According to DFT-PBEsol, Pt2Mo [Immm, No. 71] (under uniaxial strain of -1.5% in the [100] direction) has a volume of 14.8 Å³/atom. In the lab, unstrained Pt2Mo (Immm) shows a volume of 14.77 Å³/atom (diffraction).
At the SG4 level, PdBaO3 [P6322, No. 182] shows a volume of 16.7 Å³/atom.
According to DFT-r2SCAN, CuNa4KO2Se [P4/mmm, No. 123] (under uniaxial strain of +1.5% in the [001] direction) has a volume of 20.9 Å³/atom.
According to DFT-r2SCAN, Fe8Co2InSn [I4/mmm] has a volume of 13.2 Å³/atom.
At the rigid-ion Morse (force field) level, MgSnO3 [Pm-3m] shows a volume of 12.8 Å³/atom.
According to DFT-PBEsol, Mo5Lu [P4/mmm, No. 123] (under uniaxial strain of +0.5% in the [100] direction) has a volume of 16.6 Å³/atom.
At the r2SCAN+rVV10 level, In5Mg3Ir4 [P-43m, No. 215] shows a volume of 20.5 Å³/atom.
At the DFT-PBEsol level, Pd5Ag3 [Cmmm] (+0.8% uniaxial strain along [010]) shows a volume of 15.3 Å³/atom.
According to PET-OMat-S (machine-learned potential), AlGa2NSb2 [Imm2, No. 44] has a volume of 21.8 Å³/atom.
According to PET-OMat-S (machine-learned potential), Al3NiTi2 [R-3m, No. 166] has a volume of 15.0 Å³/atom.
According to HSEsol, WMoGeSi3 [Amm2] has a volume of 13.5 Å³/atom.
According to SevenNet-0 (machine-learned potential), SrCdO2 [Pnma] has a volume of 15.8 Å³/atom.
At the DFT-r2SCAN level, TaV2MoC4 [Pmm2, No. 25] shows a volume of 9.9 Å³/atom.
At the DFT-PBEsol level, CdHgSSe [P63mc, No. 186] shows a volume of 26.7 Å³/atom.
At the HSE03 level, TaSc3Lu3O12 [R3, No. 146] shows a volume of 12.1 Å³/atom.
According to PET-OMat-S (machine-learned potential), Sn2Co [I4/mcm, No. 140] has a volume of 18.6 Å³/atom. Experiment gives Sn2Co (I4/mcm) a volume of 18.42 Å³/atom (diffraction).
At the PET-OMat-S (machine-learned potential) level, Nb5In [P-62m] shows a volume of 19.1 Å³/atom.
At the DFT (LDA) level, Ga2S3 [Imm2, No. 44] shows a volume of 20.6 Å³/atom. Experimentally, Ga2S3 (Cc) has a volume of 21.34 Å³/atom (294 K, diffraction).
At the BEEF-vdW level, W2VNbZr2 [C2/m, No. 12] shows a volume of 18.6 Å³/atom.
According to HSEsol+SOC, Ag5Pt2 [C2/m, No. 12] has a volume of 16.1 Å³/atom.
According to PET-MAD-S 1.6 (machine-learned potential), cadmoselite (CdSe) (under uniaxial strain of +0.75% in the [11-20] direction) has a volume of 28.9 Å³/atom. Measurements on unstrained CdSe (P63mc) find a volume of 28.05 Å³/atom (diffraction).
According to DFT-PBEsol, In2Al2PAsSb2 [Cm, No. 8] has a volume of 27.7 Å³/atom.
At the rev-vdW-DF2 level, 18R-ZnS [R3m, No. 160] shows a volume of 20.0 Å³/atom. Experimentally, ZnS (P63mc) has a volume of 19.81 Å³/atom (diffraction).
At the PET-OMAD-S (machine-learned potential) level, Sn5S4Se [R-3m, No. 166] shows a volume of 24.1 Å³/atom.